Calculated properties

GGA-PBEsol gives orthorhombic Co3 Fe1 Ge1 (No. 63) (at p = 4 GPa) a net magnetic moment μ of 1.26 μB per atom.
revTPSS predicts that tetragonal Co1 Fe1 Nd2 O6 (No. 123) (remark: doubtful: the cells may be in different spin or electronic states, so their differences needn't come from the stated change) has a net magnetic moment μ of 1.01 μB per atom.
DFT-LDA gives trigonal Ag3 Co6 Ru1 (No. 156) (under uniaxial strain of +3.6% in the [11̄00] direction) a net magnetic moment μ of 0.87 μB per atom.
DSH gives monoclinic Ba1 I4 V1 (No. 10) a net magnetic moment μ of 0.50 μB per atom.
MS-PBEl predicts that NiAs-type CrS (No. 194) (lattice fixed to that of TiS) has a net magnetic moment μ of 1.70 μB per atom.
GGA-PBEsol gives tetragonal Br5 Cl1 Cr1 Cs2 (No. 107) (ferromagnetic (001) planes stacked antiferromagnetically) a net magnetic moment μ of 0.00 μB per atom.
optB88-vdW predicts that hexagonal Co1 Ge1 Ti1 (No. 189) (at p = 10 GPa) has a net magnetic moment μ of 0.00 μB per atom.
GGA-PBEsol predicts that tetragonal Al3 Fe1 Ir2 (No. 123) has a net magnetic moment μ of 0.02 μB per atom.
r²SCAN gives cubic Pu1 Si1 (No. 221) a net magnetic moment μ of 2.70 μB per atom. Experiment gives Pu1 Si1 (Pnma) a saturation moment per atom of 0.165 μB (saturation magnetisation).
rMS-RPBEl predicts that rhombohedral Cr1 N4 Ti3 (No. 166) has a net magnetic moment μ of 0.26 μB per atom.
r²SCAN gives YHfCoGe2 (I-4m2) a net magnetic moment μ of 0.21 μB per atom.
r2SCAN+SOC gives TiScBr6 (R-3) a net magnetic moment μ of 0.13 μB per atom.
r²SCAN predicts that tetragonal As2 Ca2 Cl2 O1 Ti2 (No. 139) has a net magnetic moment μ of 0.15 μB per atom.
r2SCAN+D3(BJ) gives trigonal S3 Se1 V1 W1 (No. 156) (at p = 8 GPa) a net magnetic moment μ of 0.14 μB per atom.
HISS gives MgVF6 (C2/m) a net magnetic moment μ of 0.12 μB per atom.
r²SCAN gives hexagonal C2 Cr3 Ga1 (No. 194) (+1% uniaxial deformation along [112̄0], cell otherwise fixed) a net magnetic moment μ of 0.77 μB per atom.